We ran rMS-RPBEl on rhombohedral MoB3 in R-3m, rhombohedral and found that its electronic density of states near the Fermi level (within about 0.2 eV) is 0.255 states/eV per atom. We ran AM05 on cubic Lu2Ni2O7 in Fd-3m, cubic and found that its electron band mass is 0.88 m_0. When tetragonal NbCrF6 in P4/mmm, tetragonal is calculated with PET-OMat-S (machine-learned potential), the volume per atom is 17.9 Å^3/atom. Measurements on NbCrF6 (I4/mmm) find a volume of 16.22 Å³/atom (293 K, diffraction). We ran PET-OMat-S (machine-learned potential) on cubic Nd3GeN in Pm-3m, cubic (remark: without LO-TO splitting) and found that its highest Γ-point phonon frequency is 394 1/cm. We ran N12 on orthorhombic Ba2ZnAl in Imm2, orthorhombic (-0.75% equibiaxial strain in (100)) and found that its volume per atom is 30.6 Å^3/atom. We ran QSGW on orthorhombic HCdOF in Pmn2_1, orthorhombic and found that its calculated smallest direct gap is 5.828 eV. When cubic Ba2MoWO6 in Fm-3m, cubic is calculated with DFT (r2SCAN), the unit-cell parameter a is 8.153 Å, the density ρ is 7.972 g/cc and the mean nearest-neighbour distance is 2.168 Å. When trigonal W2MoS5Te in P3m1, trigonal is calculated with DFT (r2SCAN) (remark: doubtful: it includes the strain energy of another functional's geometry), the formation energy from the elements is -0.75 eV atom⁻¹. We ran DFT-PBEsol on tetragonal MgLa3Ce3Sn in P-4m2, tetragonal (+3% biaxial strain parallel to (110), zero out-of-plane strain) and found that its net magnetic moment μ is 0.39 μ_B/atom. We ran DFT (r2SCAN) on monoclinic ZnWSe4 in Cc, monoclinic (remark: doubtful: it includes the strain energy of another functional's geometry) and found that its ΔE relative to the P2/c configuration is -35.14 meV/atom. When monoclinic Au2InSb in P2_1/m, monoclinic (ordered, space group P21/m, 60% unlike pairs) is calculated with DFT (r2SCAN), the density ρ is 11.90 g/cc and the mean nearest-neighbour distance is 2.810 Å. When trigonal Mo3Co4Sn2 in P-3m1, trigonal (strained +1.12% in shear between [1-100] and [0001]) is calculated with PET-OMat-S (machine-learned potential), the strain energy per atom is 0.125 meV/atom and the shear stress σ_s is 0.248 GPa. When trigonal Ta2Co8NiGa in P3m1, trigonal is calculated with MACE-MPA-0 (machine-learned potential), the lowest q = 0 optical phonon frequency ν_opt (minus sign if imaginary) is 52.54 1/cm. When orthorhombic ScWN3 in Pmc2_1, orthorhombic is calculated with DFT-PBEsol, the calculated smallest direct gap is 1.679 eV. When cubic Rb2ZnHgF6 in Fm-3m, cubic is calculated with QSGW, the calculated bandgap is 6.66 eV. When Pt2Si in I4/mmm (+3.6% biaxial strain in the (100) plane) is calculated with DFT-PBEsol, the electronic density of states near the Fermi level (within about 0.2 eV) is 0.255 states/eV per atom, the ⟨v_F⟩ is 10.93 10⁵ m/s, the strain energy per atom is 23.61 meV/atom and the average of the two in-plane principal stresses (tension taken as positive) is 6.229 GPa. We ran DFT (r2SCAN) on orthorhombic CsY2H7 in Cmmm, orthorhombic (remark: doubtful) and found that its electron band mass is 0.69 m_0. We ran SCAN on rock-salt GeS in Fm-3m, cubic and found that its formation energy from the elements is -0.21 eV atom⁻¹. Experiment gives GeS (Pnma) a formation enthalpy of -69 kJ/mol (298 K). When tetragonal Pu3Sn in P4mm, tetragonal is calculated with PBEsol+SOC, the electronic density of states near the Fermi level (within about 0.4 eV) is 3.059 states/eV per atom, the maximum local spin moment is 4.676 Bohr magnetons and the largest magnitude of the atomic orbital moment μ_L is 2.061 Bohr magnetons. When rhombohedral Co5PdNi2 in R3m, rhombohedral (under an applied pressure of 10 GPa) is calculated with DFT-PBEsol, the volume per atom is 10.6 Å^3/atom. We ran DFT-PBEsol on orthorhombic Zn2CuGaSe4 in Fmm2, orthorhombic and found that its median energy of optical transitions is 4.394 eV. When Ta3Co5 in Cmmm is calculated with LAK, the calculated bandgap is 0.00 eV. We ran hybrid DFT (HSE06) on monoclinic Ni2V2O7 in C2/c, monoclinic (remark: not the ground state) and found that its volume per atom is 13.3 Å^3/atom. In the lab, Ni2V2O7 (P21/c) shows a volume of 11.33 Å³/atom (diffraction). When tetragonal ScTaBi in I4/mmm, tetragonal is calculated with optPBE-vdW, the electronic density of states near the Fermi level (within about 0.2 eV) is 0.714 states/eV per atom. We ran hybrid DFT (HSE06) on orthorhombic Sc2Te3 in Fddd, orthorhombic (strained +1.2% in shear between [100] and [001]) and found that its calculated bandgap is 0.67 eV. When Cd2SnZn2Te5 in Cc is calculated with WC (remark: doubtful: it includes the strain energy of another functional's geometry), the formation energy from the elements is -0.21 eV atom⁻¹. We ran GAM on trigonal Sn3VS3Se5 in P3m1, trigonal and found that its net magnetic moment μ is 0.15 μ_B/atom. We ran r2SCAN0 on tetragonal Ba2CuSi2O7 in P-42_1m, tetragonal (under an applied pressure of 2 GPa) and found that its maximum local spin moment is 0.821 Bohr magnetons. When cubic YNiZn4 in F-43m, cubic is calculated with MACE-MPA-0 (machine-learned potential), the volume per atom is 15.8 Å^3/atom. When tetragonal MgRuCo2C in P4/mmm, tetragonal (+3% equibiaxial strain in (001)) is calculated with DFT (LDA), the volume per atom is 11.4 Å^3/atom. We ran hybrid DFT (HSE06) on orthorhombic La4NiO8 in Cmmm, orthorhombic (remark: doubtful) and found that its electron band mass is 1.75 m_0. When B2 SrSe is calculated with DFT (LDA), the electron band mass is 0.37 m_0.